Mo₄GaGeC₂ in P6̄m2, No. 187 (-4.5% uniaxial strain along [0001]) was studied in PBEsol, where its calculated bandgap energy equals 0.00 eV.
Mg₂CdZn₂Se₅ in I4̄m2, No. 119 was studied in TASK, where its calculated bandgap energy equals 3.21 eV.
Within HSE06, CdHg3ZnTe5 in R3m is found to have a calculated bandgap energy of 0.39 eV.
Within AM05, La₂Zn₅Al₃ in P4̄m2, No. 115 (at 1.5 GPa) is found to have a calculated bandgap energy of 0.00 eV.
C14H4Br10 in P-1 was studied in HSE06+D3, where its calculated bandgap energy equals 3.72 eV.
Within PBEsol, Al₄SnSb₂Se in I4̄2m, No. 121 (on the lattice of Ga4SnSb2Se) is found to have a calculated bandgap energy of 0.90 eV.
B20 PtAl in P213 (+1% uniaxial strain along [110]) was studied in HSEsol, where its calculated bandgap energy equals 0.00 eV. As measured, unstrained PtAl (cubic chiral B20 (FeSi type), P213) has a band gap of 0 eV (metallic, no gap).
α-quartz GeO₂ (-3% uniaxial strain along [0001], other dimensions held) was studied in HSE06, where its calculated bandgap energy equals 5.56 eV. In the lab, unstrained GeO2 (hexagonal, quartz type, P3121) shows a band gap of 6.6 eV.
Within HSE06, Pd₄NiCoSn₂ in Pmmm, No. 47 is found to have a calculated bandgap energy of 0.00 eV.
Within r2SCAN+D3(BJ), ZrPt2S6 in C2/m (-0.5% uniaxial strain along [010]) is found to have a calculated bandgap energy of 1.06 eV.
Within r2SCAN+SOC, VO in R3̄m, No. 166 (started as C2/m) is found to have a calculated bandgap energy of 0.00 eV.
Within r2SCAN, PdCN₂ in P6₃/mmc, No. 194 (remark: doubtful: a missing or small moment may come from starting with too little spin, or none) is found to have a calculated bandgap energy of 0.00 eV.
Within TPSSh, SiO2 in P212121 (+2% biaxial strain in the (010) plane) is found to have a calculated bandgap energy of 7.02 eV. Experiment gives unstrained SiO2 (amorphous, fused silica) a band gap of 9.0 eV (298 K).
Within r2SCAN, Mn2GeBr6 in P-31m (P-31m order with 67% unlike pairs) is found to have a calculated bandgap energy of 2.83 eV.
Within r2SCAN+rVV10, B2 FeCo is found to have a calculated bandgap energy of 0.00 eV. Experiment gives FeCo (phase not stated) a band gap of 0 eV (metallic, no gap).
LiBGeO4 in I-4 was studied in HSE06@PBE, where its calculated bandgap energy equals 6.68 eV.
Within r2SCAN, BaCu2Se2 in Pnma (+2.4% biaxial strain in the (001) plane, other dimensions held) is found to have a calculated bandgap energy of 0.90 eV. Experiment gives BaCu2Se2 (Pnma) an optical gap of 1.8 eV (roughly, at room temperature, by optical transmission and diffuse reflectance, on a polycrystal).
Within HSE06+D3(BJ), B4NP2As in Pmm2 is found to have a calculated bandgap energy of 0.00 eV.
Within TASK, BaB2O4 in R3c (+1% uniaxial strain along [0001]) is found to have a calculated bandgap energy of 7.49 eV. Experimentally, unstrained BaB2O4 (R3c) has a band gap of 6.2 eV (direct).
Within HSE06+D3, CF₄ in Cmc2₁, No. 36 (at 1 GPa) is found to have a calculated bandgap energy of 12.01 eV.
Within PBEsol, Sc₉In₂GaN₃ in P3̄m1, No. 164 is found to have a calculated bandgap energy of 0.00 eV.
Within PBEsol+D3(BJ), CuIn₃As₂Se₂ in P4̄m2, No. 115 is found to have a calculated bandgap energy of 0.00 eV.
Pb2CuO2Cl2 in I4/mmm was studied in PBEsol+DMFT, where its calculated bandgap energy equals 1.57 eV.
Within GW (G0W0@r2SCAN), La2CdPtO6 in R-3 (-2.4% uniaxial strain along [1-100]) is found to have a calculated bandgap energy of 3.36 eV.
Within PBEsol, Sc₂MnGeO₆ in R3, No. 146 is found to have a calculated bandgap energy of 1.45 eV.
Within PBE0, Pb₂Y₂ZnW₂O₁₂ in R3̄, No. 148 (+1% biaxial strain in the (0001) plane, other dimensions held) is found to have a calculated bandgap energy of 4.53 eV.
HfTi2C2 in P3m1 (at 2.5 GPa) was studied in MN15-L, where its calculated bandgap energy equals 0.00 eV.
Within r2SCAN+rVV10, Pb₂SSe in P4mm, No. 99 is found to have a calculated bandgap energy of 0.47 eV. When PbS0.5Se0.5 (alloy, Fm-3m) is measured, the band gap is 0.33 eV (300 K).
Within HSE06, δ-K₃AlF₆ (+2% biaxial strain in the (001) plane) is found to have a calculated bandgap energy of 8.35 eV.
CdGeP₂ in P4̄m2, No. 115 was studied in PBEsol, where its calculated bandgap energy equals 0.00 eV. As measured, CdGeP2 (chalcopyrite, I-42d) has a band gap of 1.72 eV (298 K, direct).
Lu2SeO5 in Aem2 was studied in HSE06+D3(BJ), where its calculated bandgap energy equals 4.64 eV.
Within HSE06, Sc₆Pd₂Ga₃Sn in I4mm, No. 107 is found to have a calculated bandgap energy of 0.00 eV.